Simulation summary

BeTe (beryllium telluride) [F-43m, no. 216], uniaxially strained by -1% along [111] by DFT-PBEsol => cell length a 5.595 Å, crystallographic density Dx 5.180 g cm⁻³, mean nearest-neighbour (NN) spacing 2.414 Å, shortest Te nearest-neighbour distance 2.414 Å, distance from tellurium to the furthest atom in its first coordination sphere 2.426 Å, mean strain normal to the load axis 0.179 % [lab value: unstrained BeTe (F-43m): a = 5.617 Å, density 5.09 g/cm³]
HfNb3N4 [P-6m2] by DFT-r2SCAN => bulk modulus B 316 GPa
Rh3LaB2 [P6/mmm, no. 191] by DFT-r2SCAN => formation energy per atom -0.72 eV atom⁻¹
PdRu3 [Pm-3m, no. 221] by DFT-PBEsol => formation energy per atom 0.23 eV atom⁻¹
VHf2N3 [I4/mmm, no. 139] by DFT-PBEsol => formation energy per atom -1.69 eV atom⁻¹
6H-silicon carbide [P6_3mc, no. 186] by DFT-PBEsol => minimum optical phonon frequency ω_min at the Γ point (imaginary modes negative) 139.7 1/cm, average κL at 300 K 358.5 W/(m K), κ_lat ⊥ c at 300 K 408.3 W/(m K), κL,c(300 K) 258.8 W/(m K), direction-averaged lattice contribution to the thermal conductivity at 300 K with every element isotopically pure 404.7 W/(m K) [lab value: thermal conductivity 4.9 W/(cm K) (6H, 300 K), thermal conductivity 4.9 W/(cm K), or 490 W/(m K) (6H, single crystal, in the basal plane, 300 K, n-type, N impurity 1e17 per cm3, longitudinal heat flow), thermal conductivity 273 W/(m K) (6H, single crystal, along c, 300 K, semi-insulating)]
RhAgCu2 [P4/mmm] by AM05 => density of states within about 0.2 eV of the Fermi energy 0.607 states/eV per atom, mean Fermi velocity ⟨vF⟩ 4.527 10⁵ m/s
wurtzite zinc sulphide [P6_3mc, no. 186], starting prototype: wurtzite by DFT-r2SCAN (remark: doubtful: it includes the strain energy of another functional's geometry) => ΔE relative to the ZB phase 2.33 meV/atom